{"formula": "MgHgZn2Se4", "sg": "I-42m, no. 121", "xc": "hybrid DFT (HSE06)", "calculated smallest direct gap [eV]": 1.94, "calculated Eg (with SOC) [eV]": 1.81}
{"formula": "GdGaSn2", "sg": "P4/mmm, no. 123", "case": "(221) face", "xc": "DFT (r2SCAN)", "work function Φ [eV]": 3.83}
{"formula": "MgBe2P2", "sg": "P-3m1", "xc": "DFT (r2SCAN)", "mean atomic volume [Å3/atom]": 14.3}
{"formula": "germanium ditelluride", "sg": "I-42d, no. 122", "xc": "AFQMC on cohesion (against r²SCAN+rVV10)", "auxiliary-field quantum Monte Carlo correction to the cohesive energy [eV per atom]": -0.09}
{"formula": "YCrN2", "sg": "Pnma, no. 62", "xc": "DFT (r2SCAN)", "largest site-resolved magnetic moment [μB]": 2.10, "saturation magnetization [T]": 0.00, "Fermi-level spin polarization magnitude [%]": 0.00, "min(E_non-FM) − EFM [meV per magnetic atom]": -141}
{"formula": "aluminum monoxycarbide", "sg": "R-3m, no. 166", "xc": "DFT (r2SCAN)", "calculated band gap Eg [eV]": 1.21}
{"formula": "Sc4NiAu3", "sg": "P4/mmm, no. 123", "case": "(104) face, spin polarisation off", "xc": "DFT (r2SCAN)", "surface formation energy [J m⁻²]": 1.24}
{"formula": "Zr5GaSb3", "sg": "P63/mcm, no. 193", "xc": "DFT (r2SCAN)", "enthalpy of formation [eV per atom]": -0.87}
{"formula": "TmCoI", "sg": "P-3m1, no. 164", "case": "double counting: following, kelvin: 600", "xc": "r²SCAN+DMFT at 600 K", "remark": "4f levels left out", "percentage of magnetic-ion-derived states at the poorer edge of the DMFT gap Eg, reported as 0 if Eg is zero or set by a wide band [%]": 0.00}
{"formula": "Co2GaAl", "sg": "P4/mmm, no. 123", "case": "(001) face", "xc": "DFT (r2SCAN)", "surface formation energy [J m⁻²]": 2.51}
{"formula": "ScMgIn", "sg": "P63/mmc, no. 194", "case": "(10-12) face", "xc": "DFT (r2SCAN)", "surface formation energy [J m⁻²]": 1.14}
{"formula": "Mg2Cd2Te3Se", "sg": "Cmm2, no. 35", "xc": "r²SCAN+rVV10", "bulk modulus B0 [GPa]": 43}
{"formula": "V2WO6", "sg": "P42/mnm, no. 136", "xc": "DFT (r2SCAN)", "largest site-resolved magnetic moment [μB]": 1.42, "saturation magnetization [T]": 0.00, "min(E_non-FM) − EFM [meV per magnetic atom]": -25, "measured": "ordered moment 0.9 μB (for V, neutron powder diffraction)"}
{"formula": "Ti2As", "sg": "I4/mmm, no. 139", "xc": "DFT (r2SCAN)", "magnetic moment per atom [Bohr magnetons per atom]": 0.00}
{"formula": "ScTiAs", "sg": "P4/nmm, no. 129", "case": "(001) face", "xc": "DFT (r2SCAN)", "work function Φ [eV]": 2.33}
{"formula": "BaAl2Sb2O7", "sg": "R32, no. 155", "case": "(01-12) face", "xc": "DFT (r2SCAN)", "surface formation energy [J m⁻²]": 0.87}